DFT results

BLYP gives AuRhO2 (R-3m) (+3.6% shear, axes [1-100] and [0001]) a calculated bandgap energy of 0.38 eV.
r²SCAN gives KLi2InF6 (R-3) (remark: doubtful) a hole conductivity effective mass (directional harmonic mean) of 4.857 m_e.
DD-r²SCANH gives Sc2O3 (Pbca) a calculated bandgap energy of 6.59 eV. Experimentally, Sc2O3 (Ia-3) has an optical gap of 5.65 eV (polycrystal, Tauc analysis of the UV absorption edge).
SevenNet-0 (machine-learned potential) gives Ir4Co5Ni (P4/mmm) a lowest zone-center optical phonon frequency (negative if imaginary) of 42.88 cm-1.